Simulation summary

Q: What does LDA give for LaAu (space group Pnma, No. 62)?
A: The E_form is -0.80 eV/atom.

Q: What does optB88-vdW give for Yb2Ti2O7 (space group Fd-3m, No. 227)?
A: The atomic volume is 11.7 Å^3/atom.
Measurements on it find a volume of 11.68 Å³/atom (diffraction).

Q: What does PET-OMat (a learned potential that was trained on PBE), at its own relaxed structure and not DFT's give for ThSi2 (space group P6/mmm)?
A: The E_form is -0.62 eV/atom.
Experimentally, it has a formation enthalpy of -174.1 kJ/mol (hexagonal, 298 K).

Q: What does RPBE give for α-Zr?
A: The modulus of elasticity in shear (isotropic) is 36.3 GPa, the polycrystalline Young's modulus E is 95.9 GPa, the isotropic transverse contraction ratio is 0.321, the C11 is 142 GPa, the C12 is 59.0 GPa and the C13 is 61.3 GPa.
Measurements on it find a shear modulus of 35.2 GPa (298 K), a Young's modulus of 97.1 GPa (single crystal, Hill average of measured single-crystal constants), a Poisson's ratio of 0.35 (298 K, grade 702, commercial purity), a C11 of 143.4 GPa (single crystal, ultrasonic), a C12 of 72.8 GPa (single crystal, ultrasonic) and a C13 of 65.3 GPa (single crystal, 298 K).

Q: What does PET-MAD (a learned potential that was trained on r²SCAN), at its own relaxed structure and not DFT's give for AlCl3 (space group C2/m, No. 12)?
A: The E_form is -1.79 eV/atom.
Experimentally, it has a formation enthalpy of -1.825 eV/atom (298.15 K).

Q: What does LDA give for sillenite Bi12TiO20?
A: The C33 is 140 GPa, the C44 is 28.2 GPa and the C66 is 28.2 GPa.
When Bi12TiO20 (I23) is measured, the C44 is 25 GPa (295 K, piezoelectric resonance).

Task: estimate the rev-vdW-DF2 result for alunite (KAl3(SO4)2(OH)6).
Answer: C33 74.5 GPa, C44 46.8 GPa and C66 69.3 GPa

Q: What does MS2 give for β-brass (CuZn) (space group Pm-3m, No. 221)?
A: The modulus of elasticity in shear (isotropic) is 38.7 GPa, the polycrystalline Young's modulus E is 106 GPa, the isotropic transverse contraction ratio is 0.374, the C11 is 149 GPa, the C12 is 136 GPa and the C13 is 136 GPa.
In the lab, CuZn (Pm-3m) shows a shear modulus of 36.9 GPa (298 K, Hill average of single-crystal elastic constants, ultrasonic), a Poisson's ratio of 0.356 (298 K, adiabatic, Hill average of single-crystal elastic constants, ultrasonic), a C11 of 140 GPa (0 K, ultrasonic pulse-echo down to 4.2 K) and a C12 of 109.7 GPa (bcc, single crystal, ordered). In the lab, CuZn (bcc) shows a Young's modulus of 98.067 GPa (polycrystal).

Q: What does vdW-DF2 give for GdNi (space group Cmcm) (remark: in its own antiferromagnetic order)?
A: The net magnetization is 0.00 Bohr magnetons per atom.
Experimentally, it has a saturation moment per atom of 3.7 μB (bulk magnetization).

Task: estimate the B3LYP result for Ca4GdO(BO3)3 (space group Cm).
Answer: spin moment of gadolinium 6.84 μB

Task: estimate the rVV10 result for α-CsCl (space group Pm-3m, No. 221).
Answer: atomic volume 34.4 Å^3/atom
In experiments on it, the volume is 34.84 Å³/atom (diffraction).

Q: What does PBE+D3 give for layered perovskite La2Ti2O7 (space group P21, No. 4)?
A: The cell length a is 7.770 Å, the b lattice parameter is 5.555 Å, the cell length c is 13.083 Å and the ∠(a, c) is 98.58 degrees.
As measured, it has a = 7.809, b = 5.546, c = 13.014 Å (powder diffraction, on the paper's own axes).